cubic barium zirconate, Zn interstitial (Zn_i)
functional: r2SCAN, against HSE06's band edges
distance of the deepest charge transition level from the closer band edge: 0.27 eV

magnesium ditelluride (space group P-3m1, trigonal)
functional: vdW-DF3-opt2
interlayer sliding barrier: 18.69 meV/Å²
sliding barrier ΔE_slide (larger value if there are two inequivalent gaps): 18.69 meV/Å²

Co7Pd24As (space group Pm-3m, cubic)
functional: r2SCAN
volumetric mass density: 11.01 g/cm³
formation energy ΔE_cp relative to the most competing phases: 53 meV/atom
cohesive energy (E_coh): 4.22 eV/atom
DOS at the Fermi level: 0.84 per eV per atom

L12 Ag3Au
functional: r2SCAN
bulk modulus B: 115 GPa

SrSnS3 (space group Pnma, orthorhombic)
functional: HSE06+D3
calculated energy gap: 1.63 eV

Ni2PtSi4 (space group C2/m, monoclinic)
functional: r2SCAN
enthalpy of formation: -0.47 eV/atom

Gd3N2S (space group P-3m1, trigonal)
functional: r2SCAN
remark: the magnetic order is undecided
net magnetic moment μ: 1.19 μB/atom

Sc2FeC2 (space group C2/m)
functional: r2SCAN
largest atomic magnetic moment: 2.01 μ_B
μ_0M: 0.00 T
unsigned degree of spin polarisation at E_F: 0.00 %
min(E_non-FM) − E_FM: -166 meV per magnetic atom

MgIrB (space group P6222, hexagonal)
functional: r2SCAN
net magnetic moment μ: 0.00 μB/atom

MgSnN2 (space group Pna21)
functional: HSE06
calculated energy gap: 2.30 eV
experimental value: MgSnN2 (alloy, Fm-3m): band gap = 2.3 eV

alpha-MoB2 (space group P6/mmm)
functional: r2SCAN
enthalpy of formation: -0.27 eV/atom
experimental value: formation enthalpy = -96.2 kJ/mol, or -0.332 eV/atom (hexagonal, 298 K)

Mn3Pd5 (space group Cmmm, orthorhombic), (2 2 1) slab
functional: RPBE
RPBE molecular adsorption energy of O2: -0.85 eV

Cu2GeTeS2 (space group Imm2, orthorhombic)
functional: a learned potential, harmonic, on a structure that the potential relaxed and DFT didn't
lowest Γ-point optical phonon frequency from a machine-learned potential (negative if imaginary): 63 cm⁻¹
ML-potential frequency of the top Gamma-point phonon excluding the LO shift: 406 cm⁻¹
lowest phonon frequency at cell-doubling wavevectors from a machine-learning potential (negative if imaginary): 40 cm⁻¹
most negative phonon frequency (MLIP, 0 if no imaginary modes): 0 cm⁻¹
phonon ω_max (MLIP): 424 cm⁻¹
average phonon frequency from a machine-learning interatomic potential: 184 cm⁻¹

ScZr7N8 (space group C2/m, monoclinic)
functional: r2SCAN+rVV10
bulk modulus B: 262 GPa

Cr23C6-type Fe23B6 (space group Fm-3m, cubic)
functional: r2SCAN
modulus of elasticity in shear: 91 GPa
modulus of elasticity: 235 GPa

In5As3Se3 (space group Cm, monoclinic), (1 0 1) slab
functional: r2SCAN+rVV10
γ_surf: 0.64 J m-2

Nd4Ga2O9 (space group P21/c)
functional: r2SCAN
enthalpy of formation: -3.16 eV/atom

bismuth oxyselenide (space group I4/mmm, tetragonal)
functional: HSE06
calculated minimum direct band gap: 2.13 eV

AgBi4Cu3W8O32 (space group P-1, triclinic)
functional: HSE06
calculated energy gap: 2.50 eV

FeCu2Al4 (space group I4/mmm, tetragonal)
functional: r2SCAN
average volume per atom: 14.0 Å3/atom

ZnO (space group F-43m)
functional: HSE06
hole Fermi surface complexity factor (HSE06): 2.4
HSE06 hole effective mass along the lightest direction: 1.59 m₀
largest eigenvalue of the HSE06 hole effective mass tensor: 1.59 m₀
HSE06 minimum direct VB1–VB2 splitting near the VBM: 0.00 eV
assured valence-band Fermi surface complexity factor N_v*K* from HSE06: 2.4
assured hole density-of-states effective mass (HSE06): 2.88 m₀

Na6Si2Se7 (space group C2/c, monoclinic)
functional: r2SCAN
average volume per atom: 25.6 Å3/atom
experimental value: volume = 25.80 Å³/atom (diffraction)

hexagonal MnNiGa (space group P63/mmc, hexagonal)
functional: r2SCAN
enthalpy of formation: -0.36 eV/atom

Zr2Nb2Pt (space group I4/mmm), (001) surface
functional: r2SCAN+rVV10
workfunction: 4.34 eV